B1 SiC | PET-OMAD-S (machine-learned potential) | energy per atom referenced to the R3m structure: 656.9 meV/atom
monoclinic CoGe (space group C2/m) | LDA (remark: doubtful: it includes the strain energy of another functional's geometry) | E_f: -0.33 eV per atom
SrMg₂Sb₂O₈ (space group P-3) | PBEsol+D3(BJ) | hole conductivity effective mass (directional harmonic mean): 6.143 m_e
anti-ThCr2Si2-type Gd₂BiO₂, +1.5% [100]/[001] shear strain | BEEF-vdW | net magnetization: 2.79 μB/atom
intermetallic Mn₂FePtNi₂ (space group P4mm) | MACE-MPA-0 (machine-learned potential) | C44: 114.2 GPa | Poisson's ratio (Hill): 0.335 | speed of sound (longitudinal, polycrystalline): 4.833 km s⁻¹ | transverse sound velocity vt of the polycrystalline aggregate: 2.407 km s⁻¹ | elastic Debye temperature θD: 341.2 K
IrCu11 (space group P-62m), -1.5% biaxial strain in the (11-20) plane | r2SCAN | mean atomic volume: 11.7 Å³/atom
calcium lead sulfide (CaPb₂S₃) (space group I4/mmm) | LDA | E_f: -1.18 eV per atom
MnPtO4 (space group C2/m) | SevenNet-l3i5+D3(BJ) (machine-learned potential) (remark: without LO-TO splitting) | maximum zone-center phonon frequency (no LO-TO splitting): 550 1/cm
Ba₃Sr₃Ir₃Al₂Ga (space group Cm), +1.6% axial strain in the [010] direction | r2SCAN | unit-cell parameter a: 7.430 Å | b-axis length: 13.19 Å | lattice constant c: 8.999 Å | crystal density: 5.391 g/cc | mean nearest-neighbour (NN) spacing: 2.881 Å | d_min(Al–first shell): 2.484 Å
AgAlTe2 (space group I-42d), at 4.5 GPa | HSE06 | volumetric strain: -7.806 %
Ni5RuAl6 (space group Cmmm) | PET-OMat-S (machine-learned potential) | E_f: -0.65 eV per atom
lead tin zinc telluride (PbSn₂ZnTe₄) (space group P4mm) | PET-OMAD-S (machine-learned potential) | mean atomic volume: 29.7 Å³/atom
CO₂ (space group Pnma), external pressure of 1 GPa | DD-RSH-CAM | calculated direct band gap: 12.27 eV
CsGeO6I (space group P312) | PBEsol | C44: 13.09 GPa | Poisson's ratio (Hill): 0.299 | speed of sound (longitudinal, polycrystalline): 4.455 km s⁻¹ | transverse sound velocity vt of the polycrystalline aggregate: 2.387 km s⁻¹ | elastic Debye temperature θD: 310.1 K
magnesium copper iodide (MgCu₂I₄) (space group I-42m) | LDA | mean atomic volume: 29.7 Å³/atom
lithium silver tungsten oxide (LiAgWO₄) (space group I-4) | MACE-MPA-0 (machine-learned potential) | C44: 15.62 GPa | Poisson's ratio (Hill): 0.344 | speed of sound (longitudinal, polycrystalline): 3.136 km s⁻¹ | transverse sound velocity vt of the polycrystalline aggregate: 1.529 km s⁻¹ | elastic Debye temperature θD: 198.2 K
SrBi2O6 (space group P-31m) | MS-PBEl | mean atomic volume: 16.8 Å³/atom [expt.: volume = 15.77 Å³/atom (diffraction)]
Pt3Au (space group Pm-3m) | EAM (force field) (remark: without LO-TO splitting) | maximum zone-center phonon frequency (no LO-TO splitting): 148 1/cm
SrZnF4 (space group I41/a), +0.5% biaxial strain in the (100) plane | HSE06 | calculated electronic band gap: 7.56 eV
intermetallic Hf₅AlRh₄ (space group P4/mmm) | r2SCAN | crystal density: 12.72 g/cc | mean nearest-neighbour (NN) spacing: 2.814 Å | unit-cell parameter a: 3.349 Å | lattice constant c: 15.48 Å | average of the 14 shortest interatomic distances from the Al site: 3.045 Å
delafossite AgInO₂ (space group R-3m), +3.6% [11-20]/[0001] shear strain | r2SCAN | calculated electronic band gap: 0.70 eV [expt.: unstrained AgInO2 (R-3m): band gap = 2.0 eV]
perovskite SrBiO₃, -1.5% isotropic strain within the (010) plane | HSE06 | calculated electronic band gap: 1.20 eV
nickel sulfide (Ni₃S) (space group C2/m) | r2SCAN | d_min(S–first shell): 2.167 Å | longest S–X distance (X = first-shell neighbor): 2.457 Å
Tl2Cu2ZrSe4 (space group C2/m), -0.5% biaxial strain in the (001) plane | HSE06 | calculated electronic band gap: 0.91 eV